When RbLiO8Br2 in R3m, rhombohedral is calculated with DFT-LDA, the formation enthalpy is -0.51 eV atom⁻¹. We ran DFT-LDA on magnesium zinc oxide (MgZnO2) in Pmn21, orthorhombic and found that its calculated VBM–CBM gap is 1.68 eV. When MgZnO2 (alloy, P63mc) is measured, the band gap is 4.5 eV (film). We ran DFT (PBE) on cobalt platinum silicide (CoPtSi4) in P4/mmm, tetragonal and found that its density of states within about 0.2 eV of the Fermi energy is 0.216 states/eV per atom. When Si3CGe2 in I-4m2, tetragonal is calculated with PET-OMAD-S (machine-learned potential), the formation enthalpy is 0.24 eV atom⁻¹.